Formula, Symmetry, Case, Functional, Remark, Result, measured
N8 Si3 Zr3, "R3, No. 146", (0001) in-plane biaxial strain of +2.4%, HSE06@PBE, -, computed lowest direct bandgap 3.785 eV, -
ordered InSbS0.5Te2.5, -, "two-dimensional crystal, at the lattice parameters of Bi2Sb2STe5", r2SCAN+D3(BJ), -, computed bandgap energy 0.73 eV, -
ordered PbS0.5Se0.5, "P3m1, No. 156", -, PET-OMat-S (machine-learned potential), without LO-TO splitting, ω_max(Γ) 150 1/cm, -
GeSi3, Pmn21, +3% biaxial strain in the (010) plane, GFN1-xTB (tight binding), -, average volume per atom 23.5 Å3/atom, -
GeSiO4, P1, P1 order with 50% unlike pairs, optB86b-vdW, doubtful: it includes the strain energy of another functional's geometry, formation enthalpy -2.26 eV/atom, -
C3 Ge1 Si4, "P-43m, No. 215", -, PBE, -, average volume per atom 13.0 Å3/atom, -
LaYScAlO6, R3, +2.4% biaxial strain in the (10-10) plane, PET-MAD-S 1.6 (machine-learned potential), -, strain energy E_s 11.86 meV atom⁻¹; mean in-plane stress (negative in compression) 6.407 GPa, -
ordered Na0.5Li2.5Bi, "P3m1, No. 156", -, PET-OMat-S+D3(BJ) (machine-learned potential), -, G_H 20.72 GPa; Hill Young's modulus E_H 49.34 GPa; elastic constant C11 64.98 GPa; elastic constant C12 13.67 GPa; elastic constant C13 5.10 GPa; elastic constant C33 62.18 GPa, -
Ge2 Si2 Ta1 Ti1, "C2, No. 5", -, optB88-vdW, doubtful: the cell isn't fully relaxed, average volume per atom 15.8 Å3/atom, -
Al3 P1 Sb2, "Imm2, No. 44", -, PET-OMat-S (machine-learned potential), -, bulk modulus K 57 GPa, -
CdZnNCl, P3m1, -, PET-OMat-S+D3(BJ) (machine-learned potential), -, average volume per atom 20.0 Å3/atom, -
ordered Si0.5Ge2.5P4, "Pm, No. 6", -, MACE-MPA-0 (machine-learned potential), without LO-TO splitting, ω_max(Γ) 452 1/cm, -
Mo1 Re1 S3 Te1, "P3m1, No. 156", -, vdW-DF-cx, doubtful: it includes the strain energy of another functional's geometry, formation enthalpy -0.53 eV/atom, -
lithium strontium orthosilicate, "P3_121, No. 152", shear strain of +1.12% between the [11-20] and [1-100] directions, PBEsol, -, m_e* 0.60 m_e, -
Hf1 Ta1, "Cmmm, No. 65", -, r2SCAN, -, "near-Fermi-level density of states (DOS, window half-width ≈ 0.2 eV) 1.506 states/eV per atom; Fermi velocity averaged over the Fermi surface 4.360 10⁵ m/s", -
Cu1 O2 Sn1, "P4mm, No. 99", -, PBE+D3(BJ), -, Fermi velocity averaged over the Fermi surface 3.593 10⁵ m/s, -
LiCH3O3, "Pna2_1, No. 33", -, PBE+D3(BJ), -, formation enthalpy -1.28 eV/atom, -
ordered Ta0.5Nb0.5Mo, "Cmm2, No. 35", -, PBEsol, -, "near-Fermi-level density of states (DOS, window half-width ≈ 0.2 eV) 0.641 states/eV per atom; Fermi velocity averaged over the Fermi surface 6.174 10⁵ m/s; polarization-averaged intraband plasma energy 7.368 eV; orientation-averaged ρλ product 7.177 10⁻¹⁶ Ω m²", -
ordered In0.6Al0.4P, "R3m, No. 160", (0001) in-plane biaxial strain of -1.2%, LDA, -, computed bandgap energy 1.18 eV, "In0.6Al0.4P (alloy, P63mc): band gap 2.23 eV (nanostructure, 300 K, photoluminescence)"
ordered AlP0.2As0.4Sb0.4, "R3m, No. 160", -, PET-MAD-S 1.6 (machine-learned potential), -, G_H 34.43 GPa; Hill Young's modulus E_H 87.01 GPa; elastic constant C11 110.1 GPa; elastic constant C12 37.92 GPa; elastic constant C13 32.17 GPa; elastic constant C33 127.9 GPa, -
Cl4 Cu1 In1, "C2/m, No. 12", -, PBE+D3(BJ), -, theoretical density 3.852 g/cm³; ⟨d_NN⟩ 2.527 angstrom; lattice parameter a 11.80 angstrom; cell parameter along the b axis 3.720 angstrom; c-axis length 6.387 angstrom; conventional unit-cell parameter β 99.95 degrees, -
Cl2 Hg1 Na1, "P4/mmm, No. 123", -, PBEsol, -, "near-Fermi-level density of states (DOS, window half-width ≈ 0.2 eV) 0.263 states/eV per atom; Fermi velocity averaged over the Fermi surface 6.422 10⁵ m/s", -
Al2 C1 S1, "R3m, No. 160", (0001) in-plane biaxial strain of -1.2%, HSE06@PBE, -, computed lowest direct bandgap 2.730 eV, -
Hf1 O4 Sn1, "P2_1/m, No. 11", -, r2SCAN+rVV10, -, m_h* (harmonic average over directions) 1.971 m_e, -
TiSnS4, -, "sheet, -2% biaxial strain in its plane", HSE06, -, computed lowest direct bandgap 1.552 eV, -
bismuth antimonate, "Cmmm, No. 65", (001) in-plane biaxial strain of +1.6%, HSE06@PBE, -, computed lowest direct bandgap 2.988 eV, -
BiSbS2I2, Pmn21, +1% uniaxial strain along [100], LDA, -, strain energy E_s 0.393 meV atom⁻¹; uniaxial stress σ (positive in tension) 0.443 GPa, -
ordered Ta0.5Nb0.5N, "Pmmn, No. 59", at a pressure of 10 GPa, PBE, -, lattice parameter a 3.066 angstrom; cell parameter along the b axis 4.326 angstrom; c-axis length 6.325 angstrom; theoretical density 11.95 g/cm³; ⟨d_NN⟩ 2.179 angstrom; minimum distance from Nb to its nearest neighbors 2.179 angstrom, -
In3As2Sb, I-4m2, -, r2SCAN, -, G_H 25.38 GPa; Hill Young's modulus E_H 65.49 GPa; elastic constant C11 91.93 GPa; elastic constant C12 24.24 GPa; elastic constant C13 40.37 GPa; elastic constant C33 73.87 GPa, -
Nb2 O6 Sn1 Sr1, "P4/mmm, No. 123", -, RPBE, doubtful: it includes the strain energy of another functional's geometry, formation enthalpy -2.16 eV/atom, -
NiSi2, Fm-3m, "+3% biaxial strain in the (001) plane, other dimensions held", LDA, -, computed bandgap energy 0.00 eV, -
Be2 Br6 Zn1, "C222, No. 21", -, SevenNet-l3i5 (machine-learned potential), -, lowest zone-center optical phonon frequency (negative if imaginary) -39.09 1/cm, -